Computed values

ordered CdS0.5Se0.5 in R3m, under biaxial strain of +1% in the (0001) plane by vdW-DF => calculated Eg 0.56 eV
GeSi2N4 in R3m, +2.4% uniaxial strain along [1-100], other dimensions held by PBE => calculated Eg 2.33 eV
In2GaS3 in Immm by r2SCAN => calculated Eg 0.00 eV
3R-silver gallium oxide by PBEsol => calculated Eg 0.65 eV; vs expt.: band gap 2.5 eV (3-layer polytype, powder, diffuse reflectance)
ordered KInI0.5Cl0.5Br in P4mm, cell parameters taken from Tl2In2IClBr2 by PBEsol => calculated Eg 2.42 eV
ordered PbHf0.5Ti0.5O3 in P4/mmm by PBE => calculated Eg 1.54 eV
NbMo5 in Cmmm, under biaxial strain of +2% in the (001) plane by LDA => calculated Eg 0.00 eV
TiNbCSn in P3m1, at p = 0.5 GPa by r²SCAN+rVV10 => calculated Eg 0.00 eV
BeZn3Te4 in Cc by HSE06@PBE => calculated Eg 2.44 eV
ordered InP0.5Sb0.5 in P3m1, at p = 3 GPa by PBE => calculated Eg 0.00 eV
orthorhombic silicon disulfide, at p = 2 GPa by HSE06 => calculated Eg 3.39 eV
MgB2H8 in P42nm by LDA => calculated Eg 5.26 eV
In6GaSb7 in R3m, +0.8% biaxial strain in the (0001) plane by PBE => calculated Eg 0.00 eV
PdRu3Ge2Si2 in Pm, cell parameters taken from PdNi3Ge2Si2 by PBE => calculated Eg 0.00 eV
ordered W0.5Mo0.5S2, 2D form, cell parameters taken from WMoSe4 by PBE0@PBE => calculated Eg 2.01 eV
diamond-cubic germanium, at p = 3 GPa by AM05 => calculated Eg 0.00 eV
Nb2GeS in Imm2 by PBEsol => calculated Eg 0.00 eV
ordered W0.5Mo0.5O3 in P4cc, under biaxial strain of -2.4% in the (001) plane by PBE => calculated Eg 1.01 eV
LuNbO4 (lutetium niobate) in P2/c by PBEsol => calculated Eg 3.36 eV
ordered Mg0.125Zn0.875O in Cm, +3% uniaxial deformation along [100] by PBEsol => calculated Eg 0.85 eV
ordered Hf0.5Zr0.5S2 in P21/m by HSE06@PBE => calculated Eg 1.89 eV
MgBrI in P3m1, -0.8% uniaxial strain along [11-20] by GW (G₀W₀@PBE) => calculated Eg 4.82 eV
KBiO2 in R-3m by HSE06@PBE => calculated Eg 1.88 eV
Ga2BAs3 in P3m1, under biaxial strain of +2% in the (0001) plane by HSE06 => calculated Eg 0.43 eV